DFT results

C₂₀H₂₀F₆O₄PS₁₂ (space group P1̄, #2), under 1 GPa; r2SCAN+D3(BJ); lattice constant a 5.491 Å; lattice constant b 8.635 Å; density 2.045 g/cm³; mean distance to the nearest neighbour 1.324 Å; shortest distance from O to its first shell of neighbours 1.391 Å; longest distance from O to its first shell of neighbours 1.439 Å [experiment: C20H20F6O4PS12 (P-1): a = 5.781, b = 9.22, c = 15.784 Å (single crystal, 293 K, single-crystal X-ray diffraction, on the paper's own axes)]